compound, symmetry, method, average volume per atom [Å³/atom], experiment
La2YMn3P3O3, P4/nmm, r2SCAN, 17.5, -
sodium copper palladium oxide Na6CuPd2O6, Immm, r2SCAN, 13.3, -
indium iridium sulfide InIr3S5, Pmn2_1, r2SCAN, 17.1, -
U-Zr-Ir compound U3Zr2Ir15, P4/mmm, r2SCAN, 15.9, -
strontium cobalt oxide Sr2Co2O5, Pmc2_1, r2SCAN+U, 13.3, Sr2Co2O5 (Ima2): volume = 13.36 Å³/atom (diffraction)
LiCuFeF6, Pc, r2SCAN+U, 10.9, -
rubidium iron sulfide RbFe2S3, Cmcm, r2SCAN+rVV10, 23.1, volume = 23.52 Å³/atom (diffraction)
UB2C, R-3m, r2SCAN, 11.3, -
barium nickel oxide Ba2NiO3, Cmcm, r2SCAN+U, 17.7, -
sodium aluminum carbide NaAlC, Pnma, HSE06, 11.8, -
Ca-Ni-Sn compound CaNi2Sn2, P4/nmm, r2SCAN, 19.7, -
lead mercury tungsten oxide Pb2HgWO6, R3, r2SCAN, 15.0, -
BiHgOS, C2/m, r2SCAN+D4, 21.0, -
lithium silver boride Li2AgB2, P-6m2, r2SCAN, 11.8, -
Rb2FeO4 (rubidium ferrate), P-3m1, r2SCAN+U, 19.1, -
Cs2Pt (cesium platinide), P6_3/mmc, r2SCAN, 38.0, -
Li2FeI4, P-42m, r2SCAN, 35.7, -
cesium bismuth fluoride CsBiF4, P-3m1, r2SCAN+rVV10, 19.4, -
Lu-Pa-Ir compound LuPaIr2, P2_1/c, r2SCAN, 20.4, -
molybdenum rhenium chloride MoReCl7, C2/m, r2SCAN+rVV10, 23.8, -
strontium aluminum niobium oxide SrAlNbO5, C2/c, r2SCAN, 13.3, -
titanium manganese nickel antimonide TiMn2Ni3Sb3, Imm2, r2SCAN+rVV10, 17.1, -
Ti-Rh-In compound Ti2Rh2In, P4/mbm, r2SCAN, 16.3, -
rubidium manganese vanadium chloride Rb2MnVCl6, Fm-3m, PBE, 25.6, -